Compound & Space group & Case & Method & Calculated band gap [eV] & measured \\
\hline
trigonal CaCd$_{5}$P$_{4}$ & P$\bar{3}$m1 & with the lattice vectors of CaMg$_{5}$P$_{4}$ & DFT-LDA & 0.0 & - \\
half-Heusler TiCoAs & - & at p = 12 GPa & HSE & 1.9 & - \\
NiTaF6 & Fm-3m & - & PBEsol+SOC & 0.0 & - \\
B2 CsI & - & at p = 0.5 GPa & r²SCAN & 4.6 & CsI (Pm-3m) at ambient pressure: optical gap 5.88 eV (9 K, three-photon spectroscopy) \\
tetragonal Hf$_{4}$RhCd & P4/mmm & - & TPSS & 0.0 & - \\
monoclinic ordered YAgSe$_{1.5}$S$_{0.5}$ & Cm & - & HSE & 2.7 & - \\
RhSb & P63/mmc & - & HISS & 0.0 & - \\
TiAl2 & Cmmm & -3% biaxial strain in the (100) plane, other dimensions held & HSE03 & 0.0 & - \\
tetragonal RbCdAs & P4/nmm & with the lattice vectors of KCdAs & HSE & 1.0 & - \\
orthorhombic CoCuAl$_{2}$ & Cmme & - & MN12-SX & 0.0 & - \\
tetragonal Cr$_{2}$Pt$_{3}$ & I4/mmm & with the lattice vectors of V$_{2}$Pt$_{3}$ & GGA-PBEsol & 0.0 & - \\
hexagonal Ba$_{2}$LiAuAs$_{2}$ & P$\bar{6}$m2 & biaxially strained by +2% in the (10$\bar{1}$0) plane & vdW-DF3-opt2 & 0.0 & - \\